First-principles data

| crystal | space group | system | method | remark | result | experiment |
|---|---|---|---|---|---|---|
| As3Ga3N4Sb2 | P3m1 | under an applied pressure of 1 GPa | r2SCAN+rVV10 | - | density of states N(E) averaged over approximately EF ± 0.4 eV 0.314 states/eV per atom | - |
| AgCu6In5 | P3m1 | - | r²SCAN | - | calculated Eg 0.00 eV | - |
| I2PRb5 | P4/mmm | under an applied pressure of 2 GPa | PBE0@PBE | - | calculated Eg (direct) 2.527 eV | - |
| C2W | P6222 | - | GGA-PBE | - | volume per atom 9.0 Å³ per atom | - |
| GeZr3O8 | I4/mmm | - | MACE-MPA-0 (machine-learned potential) | - | formation enthalpy -2.87 eV/atom | - |
| hexagonal close-packed Ru | - | biaxially strained by -1% in the (0001) plane | GGA-PBE | - | calculated Eg 0.00 eV | unstrained Ru (P63/mmc): band gap 0 eV (a metal, no gap) |
| H2NbSc | Pmmm | biaxially strained by +1.2% in the (100) plane | PET-MAD-S 1.6 (machine-learned potential) | - | minimum optical phonon frequency ω_min at the Γ point (imaginary modes negative) 195.8 cm⁻¹ | - |
| w-BN | - | - | GGA-PBEsol | - | lattice constant a 2.540 Å; length of lattice vector c 4.202 Å; calculated density 3.510 g cm⁻³; mean NN distance 1.559 Å; smallest separation between any boron atom and another atom 1.559 Å | a = 2.55 Å (wurtzite, 300 K), density 3.48 g/cm³ (wurtzite, 300 K) |
| La3FeAl2O9 | P4/mmm | at 8 GPa | GGA-PBEsol | doubtful: the k-mesh, or the interpolation on it, may be too coarse | maximum local spin moment 2.103 Bohr magnetons | - |
| BaTiO3 | Amm2 | +0.5% biaxial strain in the (001) plane | HSE03 | - | calculated Eg 3.51 eV | unstrained BaTiO3 (tetragonal, P4mm): band gap 3.3 eV |
| Hf3Ti2CrN6 | Pm | - | HSEsol | - | calculated Eg 0.00 eV | - |
| CuO3Ta | Cmcm | - | GGA-PBEsol | - | formation enthalpy -1.96 eV/atom | - |
| PbSe | - | two-dimensional (2D) nanosheet | HSE03 | - | electron affinity 3.04 eV | - |
| ordered Cd0.2Zn0.8O | R3m | - | GGA-PBE | - | volume per atom 13.2 Å³ per atom | - |
| TaNbV | Imma | - | GGA-PBE | - | calculated Eg 0.00 eV | - |
| AlN2OTa | C2/m | - | GGA-PBEsol | - | average electron effective mass 0.47 m_0 | - |
| ordered CdS0.5Se0.5 | P-4m2 | biaxially strained by -1.5% in the (110) plane | LDA | - | volume per atom 25.7 Å³ per atom | - |
| Cd2I3P3Si2 | Cm | under an applied pressure of 2 GPa | LDA | - | density of states N(E) averaged over approximately EF ± 0.2 eV 0.284 states/eV per atom | - |
| GeO6Si2 | C222 | biaxially strained by +0.8% in the (001) plane | GGA-PBEsol | - | lattice constant a 5.184 Å; b 9.119 Å; length of lattice vector c 5.613 Å; calculated density 2.813 g cm⁻³; mean NN distance 1.632 Å; shortest Ge–neighbor distance in the first coordination shell 1.733 Å | - |
| hexagonal WC | P-6m2 | - | CHGNet 0.3.0 (machine-learned potential) | - | volume per atom 10.6 Å³ per atom | volume 10.32 Å³/atom (diffraction) |
| CrS2Ti | P-3m1 | - | GGA-PBE | doubtful | density of states N(E) averaged over approximately EF ± 0.2 eV 0.699 states/eV per atom | - |
| NiSi2 | Fm-3m | - | PW91 | - | density of states N(E) averaged over approximately EF ± 0.2 eV 0.300 states/eV per atom; mean Fermi velocity ⟨vF⟩ 6.907 10⁵ m/s | - |
| HfS4V | P-3m1 | biaxially strained by +2% in the (0001) plane | PBE+D3(BJ) | - | density of states N(E) averaged over approximately EF ± 0.4 eV 0.423 states/eV per atom; spin polarization near EF 79.81 %; maximum local spin moment 1.161 Bohr magnetons; direction-averaged in-plane stress σip (positive for tension) 3.031 GPa | - |
| γ-InSe | R3m | - | LDA | without LO-TO splitting | highest Γ-point phonon frequency 230 cm⁻¹ | highest zone-centre phonon 225 cm⁻¹ (γ (3R), single crystal, A1 nonpolar mode, Raman scattering) |
| PbGe2SiTe5 | Cm | - | LDA | doubtful: it includes the strain energy of another functional's geometry | formation enthalpy 0.06 eV/atom | - |
| ordered GaP0.25As0.75 | Amm2 | [100] axis strained by +3.6%, remaining dimensions unchanged | SevenNet-l3i5 (machine-learned potential) | - | energy difference ΔE with respect to the unstrained lattice 10.08 meV atom⁻¹; uniaxial stress (tension positive) 3.833 GPa | - |
| LaO | Fm-3m | - | GGA-PBEsol | - | calculated density 7.793 g cm⁻³; mean NN distance 2.546 Å; lattice constant a 5.092 Å; mean distance between the lanthanum site and the 6 closest atoms 2.546 Å | a = 5.144 Å (rock salt, phase prepared at high pressure) |
| Ba2O9SrTi3 | P4/mmm | - | GGA-PBEsol | doubtful | harmonic mean of the directional hole effective masses 1.191 m_0 | - |
| MnFe2Ni | Pmmm | - | GGA-PBE | doubtful | magnetization M 0.60 Bohr magnetons per atom | - |
| VW | I41/amd | - | PET-MAD-S 1.6 (machine-learned potential) | - | volume per atom 14.8 Å³ per atom | - |
| Cd | Fm-3m | - | PBEsol+D3(BJ) | - | density of states N(E) averaged over approximately EF ± 0.2 eV 0.345 states/eV per atom; Hill shear modulus 5.41 GPa; Young's modulus E in the Hill approximation 15.85 GPa; elastic tensor component C11 107.2 GPa; elastic tensor component C12 58.05 GPa; elastic tensor component C44 0.44 GPa | Cd (hcp (A3), P63/mmc): shear modulus 24.52 GPa; Cd (hcp, P63/mmc): Young's modulus 55 GPa (average) |
| ordered Si0.5Ge0.5 | P-6m2 | biaxially strained by -0.8% in the (0001) plane | PBE0 | - | calculated Eg 1.54 eV | Si0.5Ge0.5 (alloy, amorphous): optical gap 1.45 eV (film, hydrogenated a-Si,Ge:H, about 50 at.% Ge, glow discharge, Tauc plot) |